First-principles data

crystal, symmetry, case, functional, calculated band gap E_g [eV], experiment
TiNbO4, I-4m2, -1% uniaxial strain along [001], HSE06, 0.0, -
CaLaIn4, Imm2, -, BEEF-vdW, 0.0, -
Ag2GeTe3, Cm, -, HSE12+SOC, 0.0, Ag2GeTe3 (phase not stated): band gap 0.25 eV (existence of the compound disputed)
TiCuAl6, P4/mmm, -, PBEsol+DMFT, 0.0, -
YNbO4, I41/amd, shear strain of +3% between the [100] and [001] directions, rev-vdW-DF2, 4.1, "unstrained YNbO4 (C2/c): band gap 4.1 eV (powder, absorption edge and luminescence excitation)"
Ba4SbP, Cmcm, -, HSE06, 0.0, -
BaGeO3, R-3, -0.5% equibiaxial strain in (11-20), HSE06, 5.1, -
Li2PbGeS4, I-42m, uniaxial [001] strain of -1.2%, HSE06, 3.1, unstrained Li2PbGeS4 (I-42m): band gap 2.41 eV